First-principles data

According to HSE06, GaAl$_{3}$P$_{2}$As$_{2}$ in Pmm2, no. 25 (at a pressure of 6 GPa) has a calculated lowest direct band-gap energy E$_{dir}$ of 2.006 eV. At the SCAN+rVV10 level, CuPt-type InAlP$_{2}$ (under biaxial strain of -1% in the (0001) plane) shows a calculated lowest direct band-gap energy E$_{dir}$ of 2.101 eV. In the lab, In0.5Al0.5P (zincblende random alloy, F-43m) shows a smallest direct gap of 2.6 eV (film, low-temperature optical absorption). According to B3LYP, MgLa$_{2}$ZrO$_{6}$ in R$\bar{3}$, no. 148 has a calculated lowest direct band-gap energy E$_{dir}$ of 6.406 eV. At the PBE0 level, Cd2SSe in P63mc shows a calculated lowest direct band-gap energy E$_{dir}$ of 2.319 eV. According to PBEsol, orthorhombic lanthanum tantalate (under biaxial strain of -1.2% in the (010) plane) has a calculated lowest direct band-gap energy E$_{dir}$ of 3.577 eV. According to PBEsol, Sr2NCl in P63/mmc has a calculated lowest direct band-gap energy E$_{dir}$ of 1.923 eV. At the TASK level, InGa$_{3}$P$_{4}$ in Pmm2, no. 25 shows a calculated lowest direct band-gap energy E$_{dir}$ of 2.387 eV. According to r2SCAN, Cd$_{2}$SnGeP$_{4}$ in I$\bar{4}$, no. 82 has a calculated lowest direct band-gap energy E$_{dir}$ of 1.011 eV.